DFT results

PBEsol predicts that TiZrHf2O8 in #21 (biaxial ε∥ = +3.6%, (001) plane) (remark: doubtful) has a direction-averaged hole mass mh (harmonic mean) of 1.951 m_e.

r2SCAN predicts that a nanosheet of Sb (remark: doubtful: it relaxed to a cell whose proportions differ from the given one's by over 8%) has an electron affinity (EA) of 3.7 eV.

LDA predicts that TiCuMg2 in #123 (P = 16 GPa) has a D(E) averaged from about 0.2 eV below to about 0.2 eV above EF of 0.911 states/eV per atom and a Fermi velocity averaged over the Fermi surface of 3.265 10⁵ m/s.

SCAN gives IrCu2 in P-3m1 (-3% biaxial strain in the (0001) plane) a D(E) averaged from about 0.2 eV below to about 0.2 eV above EF of 0.578 states/eV per atom.

PBEsol gives SnSi2O6 in #15 (+1% (100) biaxial strain, out-of-plane dimension fixed) an average nearest-neighbour interatomic distance of 1.672 angstrom, a minimum distance from O to its nearest neighbors of 1.610 angstrom and a d_max from O to its first coordination shell of 1.685 angstrom.

PBEsol gives LaPb2 in P6/mmm a theoretical bandgap of 0.0 eV.

r2SCAN predicts that RbAu3Se2 in P-3m1 has a theoretical minimum vertical band gap of 2.224 eV.

PBEsol gives MoZrN2 in #156 a V/N of 11 Å3/atom.

PBE+D3(BJ) gives InCuO2 in #99 (P = 8 GPa) a D(E) averaged from about 0.2 eV below to about 0.2 eV above EF of 0.266 states/eV per atom and a Fermi velocity averaged over the Fermi surface of 6.116 10⁵ m/s.

WC gives W2MoCrN4 in P-3m1 (remark: doubtful: it includes the strain energy of another functional's geometry) an E_f of -0.5 eV per atom.

PBE predicts that NbZr2CN2 in #164 (keeping the Zr2VCN2 lattice) has a c-axis resistivity scaling figure of merit (ρ0λ) of 11.38 10⁻¹⁶ Ω m².

HSE06@PBE predicts that AlLaO3 in #74 (biaxial ε∥ = +1.2%, (001) plane) has a theoretical minimum vertical band gap of 5.527 eV. When unstrained AlLaO3 (R-3c) is measured, the band gap is 5.6 eV (single crystal, optical measurement).

PBE predicts that In2Pb2O5 in #46 has a V/N of 17 Å3/atom.

HSE06@PBE predicts that a nanosheet of ZrSSe (-0.8% in-plane biaxial strain) has a theoretical bandgap of 1.4 eV.

PBEsol gives pyrite-type CuS2 a V/N of 16 Å3/atom. Experimentally, it has a volume of 16.17 Å³/atom (diffraction).

PBE+D3(BJ) gives PtSnS4 in #156 a V/N of 20 Å3/atom.

PBEsol gives a nanosheet of InBiSe3 (remark: doubtful) an electron affinity (EA) of 4.6 eV.

PBE gives YAl3InN5 in Imm2 an electron effective mass m* of 0.44 m_e.

r2SCAN predicts that Hf3Nb2O10 in I4/mmm (+2.4% biaxial strain in the (001) plane) has an a-axis lattice constant of 3.638 angstrom, a c-axis lattice parameter of 24.65 angstrom, a mass density of 8.972 g/cm³, an average nearest-neighbour interatomic distance of 2.192 angstrom, a minimum distance from O to its nearest neighbors of 2.183 angstrom and a d_max from O to its first coordination shell of 2.572 angstrom.

PBEsol predicts that TiAl2MgO6 in #148 has a direction-averaged hole mass mh (harmonic mean) of 0.914 m_e.

PBE+U gives NbMn3Li2O8 in #9 a V/N of 11 Å3/atom.

HSE06@PBE gives AlGaInN3 in #156 (+2.4% strain applied along the [0001] axis) a theoretical bandgap of 1.3 eV.

PBEsol predicts that Sn4S5Se3 in #8 (biaxial ε∥ = -3%, (100) plane) has an a-axis lattice constant of 12.86 angstrom, a unit cell dimension b of 7.325 angstrom, a c-axis lattice parameter of 7.153 angstrom, a mass density of 5.133 g/cm³, an average nearest-neighbour interatomic distance of 2.581 angstrom and a minimum distance from S to its nearest neighbors of 2.549 angstrom.

EAM (force field) predicts that C14 Laves phase TiFe2 in P63/mmc (+1% uniaxial strain along [11-20]) has a strain energy per atom of 0.948 meV per atom and a uniaxial stress (+ tensile, − compressive) of 2.184 GPa.